Calculated properties

Compound & Space group & System & Functional & Remark & Result & measured \\
\hline
Sc$_3$MgAg$_2$ & No. 123 & - & r2SCAN & - & density of states within about 0.2 eV of the Fermi level 0.811 states/eV per atom; Drude plasma energy (mean over directions) 4.174 eV; Drude plasma energy (in the basal plane) 4.391 eV; Drude plasma energy (along c) 3.702 eV; resistivity times mean free path, ρλ (mean over directions) 12.51 10⁻¹⁶ Ω m²; resistivity times mean free path, ρλ (in the basal plane) 11.87 10⁻¹⁶ Ω m² & - \\
Ba2CdS3 & Immm & - & MACE-MPA-0 (machine-learned potential) & - & lowest optical phonon at the zone centre (negative if imaginary) -96.50 cm⁻¹ & - \\
CsBeBrCl2 & Cc & +1.2% uniaxial strain along [100] & PET-OMat-S (machine-learned potential) & - & energy relative to the unstrained cell 0.233 meV/atom; uniaxial stress, positive in tension 0.170 GPa & - \\
RhZnCu$_4$ & No. 216 & - & PBEsol & - & volume 12.3 Å³ per atom & - \\
Cs$_2$NaInCl$_4$ & No. 10 & - & SevenNet-l3i5 (machine-learned potential) & without LO-TO splitting & highest zone-center phonon frequency 158 cm⁻¹ & - \\
FePt & P4/mmm & on the lattice of TaPt & WC & - & net magnetic moment 1.69 μB per atom & unstrained FePt (P4/mmm): net moment 1.7 μB/atom \\
SnSiO$_4$ & No. 31 & - & r2SCAN & without LO-TO splitting & highest zone-center phonon frequency 892 cm⁻¹ & - \\
HfZrCu$_2$ & No. 99 & - & r2SCAN & - & formation energy -0.14 eV per atom & - \\
Mn$_2$Fe$_3$ & No. 12 & - & HSE06 & doubtful & formation energy 0.12 eV per atom & - \\
In2Al5As4P3 & R3m & +1% biaxial strain in the (0001) plane, other dimensions held & r2SCAN & without LO-TO splitting & highest zone-center phonon frequency 442 cm⁻¹ & - \\
Zr$_2$SSe$_3$ & No. 164 & - & rVV10 & without LO-TO splitting & highest zone-center phonon frequency 294 cm⁻¹ & - \\
Y$_2$PdSn & No. 38 & cell parameters taken from Y$_2$PdGe & PBEsol & - & density of states within about 0.2 eV of the Fermi level 0.594 states/eV per atom; mean Fermi velocity 3.134 10⁵ m/s; Drude plasma energy (mean over directions) 2.841 eV; resistivity times mean free path, ρλ (mean over directions) 23.68 10⁻¹⁶ Ω m² & - \\